KCdSbCl6 (P312) by SevenNet-0+D3(BJ) (machine-learned potential) → elastic constant C44 7.18 GPa, ν_VRH 0.390, longitudinal sound velocity vl (polycrystalline) 2.901 km s⁻¹, aggregate shear-wave velocity VS 1.233 km s⁻¹, Debye temperature ΘD from the average sound velocity 133.5 K
Ti3SiC (Pm-3m), in the unit cell of Ti3GaC by r2SCAN → average distance from each atom to its closest neighbor 2.245 Å, mean distance d_avg of the 12 nearest atoms from the Si site 2.932 Å
KZn2BO3Cl2 (R32) by N12 → static relative permittivity 5
Nb2IrPt5 (I4/mmm), -1% uniaxial strain along [100] by PBEsol (remark: without LO-TO splitting) → ω_max(Γ) 179 cm⁻¹
LiCdP (R-3m) by PBEsol (remark: doubtful: two programs disagree under PBEsol) → direction-averaged hole mass mh (harmonic mean) 0.298 mₑ
Rb4Li2BiSb (Amm2) by GW (G₀W₀@r2SCAN) → calculated minimum direct band gap 1.549 eV
Sr4MgAg (P4/mmm) by PBEsol → electronic DOS in a window of about ±0.2 eV centered on the Fermi energy 1.013 states/eV per atom, shear modulus (VRH average) 11.95 GPa, VRH-averaged elastic modulus E 29.68 GPa, elastic constant C11 39.51 GPa, elastic constant C12 6.89 GPa, elastic constant C13 12.70 GPa
cubic LaFeO3 (Pm-3m) by PBEsol (remark: doubtful) → V/N 11 Å3/atom; vs experiment: LaFeO3 (Pnma): volume = 12.14 Å³/atom (275 K, diffraction)
cubic Laves phase TiCo2, +1% equibiaxial strain in (110) by PBEsol → wavenumber of the lowest-lying optical phonon at the Brillouin zone centre (negative if imaginary) -39.68 cm⁻¹
KTaF6 (R-3m) by HSE06 → calculated minimum direct band gap 8.352 eV, direction-averaged hole mass mh (harmonic mean) 3.603 mₑ
Zr2VIn3 (R-3m) by PET-OMat-S (machine-learned potential) (remark: without LO-TO splitting) → ω_max(Γ) 316 cm⁻¹
CaNiCuSi2 (I-4m2) by PBEsol → wavenumber of the lowest-lying optical phonon at the Brillouin zone centre (negative if imaginary) 115.5 cm⁻¹, ρab (phonon-limited, 300 K) 14.21 micro-ohm cm, e-ph resistivity at 300 K (I ∥ c) 10.60 micro-ohm cm, λe-ph 0.338, electronic mean free path at T = 300 K 8.494 nm
ZrNbS3Te (P3m1) by PBEsol+DMFT → calculated band gap 0.0 eV
TiVC (Cm) by PBEsol → electronic DOS in a window of about ±0.2 eV centered on the Fermi energy 0.863 states/eV per atom, shear modulus (VRH average) 96.70 GPa, VRH-averaged elastic modulus E 253.4 GPa, ν_VRH 0.310, longitudinal sound velocity vl (polycrystalline) 8.154 km s⁻¹, aggregate shear-wave velocity VS 4.278 km s⁻¹
Cd2HgZnTeSe2S (Pm) by PBEsol+D3(BJ) → enthalpy of mixing ΔH_mix from the Pmm2 end members Cd2HgZnSe3S and Cd2HgZnTe3S 7.769 meV atom⁻¹
CdSnZn2Te4 (I-4), uniaxially strained by +1.5% along [001] by PET-OMat-S (machine-learned potential) (remark: without LO-TO splitting) → ω_max(Γ) 159 cm⁻¹
γ′-GaSe, (0001) in-plane biaxial strain of -4.5%, no out-of-plane cell relaxation by PBEsol+D3 → strain-induced change in total energy 41.89 meV atom⁻¹, average in-plane normal stress (+ tensile, − compressive) -6.795 GPa
SnSSe (Cc) by HSE06 → calculated minimum direct band gap 2.529 eV
Rb2BaSrSb2 (P-4m2) by r2SCAN → wavenumber of the lowest-lying optical phonon at the Brillouin zone centre (negative if imaginary) 49.62 cm⁻¹, average high-frequency dielectric constant 5.496, n_avg (long-wavelength limit, mean over directions) 2.344
SrNb2Au2 (I4/mmm) by r2SCAN → heat of formation -0.1 eV atom⁻¹
wurtzite InP by WC → V/N 25 Å3/atom; vs experiment: InP (F-43m): volume = 25.27 Å³/atom (diffraction)
TiSiO4 (P2/c) by PBEsol → static relative permittivity 33; vs experiment: Ti0.5Si0.5O2 (alloy): static permittivity = 23 (sol-gel film calcined at 600 C, 0.5 kHz to 13 MHz, approximate)
Ga2AlN3 (I-4m2), at 2.5 gigapascals by PBEsol+D3(BJ) → calculated band gap 2.6 eV; vs experiment: Ga2AlN3 (alloy, P63mc): band gap = 4.09 eV (film, photoluminescence peak)
SrPbMg2O2S2 (P3m1) by mBEEF → average electron effective mass 0.48 mₑ